Calculated properties

Crystal, Symmetry, Case, lab value, Theory, Remark, Result
scandium tantalum niobium oxide Sc2TaNbO8, "P2, No. 3", "neutral O vacancy (V_O) (site 3 of 4), 24-atom simulation cell, with respect to the elemental phases", -, MACE-MPA-0+D3(BJ) (machine-learned potential), -, ΔEf 6.54 eV
indium gallium aluminum oxide In2GaAlO6, "P-6m2, No. 187", "Sn substitutional on In (Sn_In), site fraction 1/6", -, DFT (PBEsol), -, unit-cell parameter a 3.296 Å; lattice parameter c 12.11 Å; average distance from the dopant site to its 6 nearest neighbors 2.118 Å; change in cell volume per atom 1.198 %
tantalum titanium oxide TaTiO4, "Cmmm, No. 65", "(0 1 0) surface plane, film 10.2 angstroms in thickness", -, DFT (PBE), -, vacuum work function 4.21 eV
HgZnTe2, R3m, "(11-20) surface, 4.4 Å film", -, DFT (r2SCAN), -, average distance from each atom to its closest neighbor 2.626 Å; slab thickness between the outermost nuclei 2.939 Å; shortest interatomic distance 2.569 Å
MoPt2-type VPt2, -, -, volume = 14.39 Å³/atom (diffraction), PET-MAD-S 1.6 (machine-learned potential), -, cell volume per atom 14.4 Å3/atom
NiCu6, C2/m, "(100) surface, 8.3 Å film", -, DFT (LDA), doubtful: it includes the strain energy of another functional's geometry, surface formation energy 2.03 J/m²
Sn2SiGe3, "P3m1, No. 156", -, -, PBE+D3(BJ), -, average DOS within approximately ±0.4 eV of the Fermi level 0.081 states/eV per atom
HfZr2N3, P-3m1, -, -, DFT (PBE), -, average DOS within approximately ±0.4 eV of the Fermi level 0.270 states/eV per atom